First-principles data

[RPBE] YCoC2 [Amm2]: calculated E_gap = 0.00 eV
[r2SCAN+D3(BJ)] CdZnSeTe [P3m1, #156]: calculated E_gap = 1.26 eV
[GW (G0W0@PBE)] MgGeN2 [R3m, #160]: calculated E_gap = 1.34 eV; vs experiment: MgGeN2 (Pna21): band gap = 4.28 eV (film, optical transmittance)
[DFT (r2SCAN)] rock-salt RbH: calculated E_gap = 3.32 eV; vs experiment: optical gap = 4.91 eV (at an unstated temperature, by optical transmission)